Within DFT-PBE, silicon-site vanadium (site 3 of 3) in TaSiC2 (P3m1, trigonal) (1/9 substitution) (remark: doubtful: it includes the strain energy of another functional's geometry) is found to have a substitution energy E_sub of 0.0 eV.
The (100) face of D023 ZrAl3 (film thickness 8.0 Å) was studied in DFT-PBEsol, where its electron work function equals 4.3 eV. As measured, ZrAl3 (phase not stated) has a work function of 3.31 eV (1400 K, approximate).
The (110) surface of LiZn (Pm-3m) (17.2 Å film) was studied in DFT-PBE, where its electronic density of states near the Fermi level (within about 0.2 eV) equals 0.344 states/eV per atom.
Within MACE-MPA-0 (machine-learned potential), AuGaTe2 (R3m) is found to have a ΔE_f of -0.2 eV atom⁻¹.
The (100) face of C54 TiGe2 (Fddd, orthorhombic) (film thickness 3.8 Å) was studied in DFT-PBE (remark: doubtful: it includes the strain energy of another functional's geometry), where its surface energy equals 1.4 J/m².
Within MACE-MPA-0 (machine-learned potential), MnW3Co2Ni2 (Fmm2) is found to have a G_Hill of 98.29 GPa, a Young's modulus (Voigt–Reuss–Hill average) of 258.8 GPa and a maximum zone-centre phonon frequency ω_max of the modelled cell of 238.7 cm-1.
Within DFT (r2SCAN), Al2Ga6Te3Se3S2 (Pm) (remark: doubtful: it includes the strain energy of another functional's geometry) is found to have a ΔE_f of -0.6 eV atom⁻¹.
Within DFT-PBEsol, a neutral nickel monovacancy (V_Ni) in CeNiAs (P63/mmc, hexagonal) (supercell size: 24 atoms) (remark: doubtful) is found to have an electronic density of states near the Fermi level (within about 0.4 eV) of 1.775 states/eV per atom and a spin polarisation near the Fermi level of 57.02 %.
Within DFT-PBEsol, the (001) face of ThB12 (Fm-3m, cubic) (film thickness 3.8 Å) is found to have a calculated energy gap of 0.0 eV.
Within rev-vdW-DF2, a two-dimensional (2D) nanosheet of GaSe (P-6m2, hexagonal) (1 ML) is found to have a calculated energy gap of 1.9 eV. Experiment gives GaSe (monolayer, P-6m2) a band gap of 3.5 eV (monolayer, film, scanning tunnelling spectroscopy).
Iridium-site copper (Cu_Ir) in Mn2IrCoGe2 (P-6m2, hexagonal) (1/6 substitution) was studied in DFT-PBEsol, where its substitution energy E_sub equals 0.3 eV.
Within DFT-PBEsol, Y2TaNbO8 (P1, triclinic) is found to have a ΔE_f of -3.2 eV atom⁻¹.
The (010) face of Nb2AsP (Imm2, orthorhombic) (film thickness 5.1 Å) was studied in DFT-PBEsol, where its electronic density of states near the Fermi level (within about 0.2 eV) equals 0.943 states/eV per atom.
Aluminum-site germanium (Ge_Al) (site 2 of 2) in In3GaAl2N6 (Cm, monoclinic) (1/6 substitution) was studied in DFT (LDA), where its calculated widest gap in the density of states around E_F equals 0.834 eV and its calculated gap between the highest occupied and lowest unoccupied levels equals 0.000 eV.
Within DFT-PBEsol, a neutral Nb vacancy in D022 NbPd3 (I4/mmm) (36-atom cell) is found to have a mean outward displacement of first-shell atoms from the defect site of 0.003 Å and a largest host-atom relaxation distance of 0.045 Å.
Within DFT-PBEsol, the (010) surface of VW2Si6 (C2/m) (4.5 Å film) is found to have an average nearest-neighbour interatomic distance of 2.504 Å, a geometric slab thickness excluding atomic radii of 2.689 Å and a separation of the closest pair of atoms of 2.488 Å.